Calculated properties

crystal, space group, system, method, volume [A^3/atom], experiment
Ca2Si3GeO10, "P-1, #2", -, rigid-ion Morse (force field), 10.8, -
AgCu2Cl4, I-4, -, DFT (PBEsol), 22.7, -
Cs2SbO3F, "I4mm, #107", -, PBEsol+D3, 17.8, -
ZrNb3Al2C2, "P3m1, #156", -, PET-OMAD-S (machine-learned potential), 14.9, -
AlPO2S2, "P1, #1", -, DFT (PBEsol), 19.0, -
SrCa2Al2As4, "C2/m, #12", -, DFT (PBEsol), 25.6, -
Sc2Zr2FeRuCo2, I4mm, -1.2% biaxial strain in the (001) plane, r2SCAN+rVV10, 15.4, -
AlNbO4 (aluminum niobate), "C2/c, #15", -, PET-OMat-S (machine-learned potential), 10.0, -
Sr3CuAg2As3, "R32, #155", -1% equibiaxial strain in (10-10), DFT (PBEsol), 23.3, -
Zn4Se3S, P-43m, -, vdW-DF3-opt2, 22.0, -
CoTeI, "Pmmn, #59", -, r2SCAN+rVV10, 26.3, -
1T-vanadium ditelluride, -, -3% equibiaxial strain in (0001), HSE06+D3(BJ), 23.2, unstrained VTe2 (C2/m): volume 24.47 Å³/atom (diffraction)
CuPtSn8, "C222, #21", -, N12, 23.3, -
HfSiO4, I41/amd, +1% uniaxial strain along [001], SevenNet-l3i5 (machine-learned potential), 11.0, unstrained HfSiO4 (I41/amd): volume 10.73 Å³/atom (diffraction)
Ti10AlGa, "C2/m, #12", -, r2SCAN meta-GGA, 16.7, -
SrZrO3 (strontium zirconate), "R-3c, #167", -, r2SCAN-L, 14.0, SrZrO3 (Pnma): volume 13.79 Å³/atom (diffraction)
BeMg3O4, "I-42m, #121", -, DFT (PBEsol), 10.5, -
ZnCd3Zr4Bi4, "I4mm, #107", -, BEEF-vdW, 25.7, -
IrRu2, "I4/mmm, #139", -, DFT (PBEsol), 13.6, -
Rb2ZrF4Cl2, "C2/m, #12", -, SevenNet-0 (machine-learned potential), 23.6, -
RbCuTe, P63/mmc, -, DFT (PBEsol), 30.0, -
HfTi2SiC4, "P3m1, #156", -, DFT-LDA, 12.5, -
MnGaSi, I4/mmm, -, HISS, 12.9, -
Sc2GaN3, "I4/mmm, #139", -, DFT (PBEsol), 10.7, -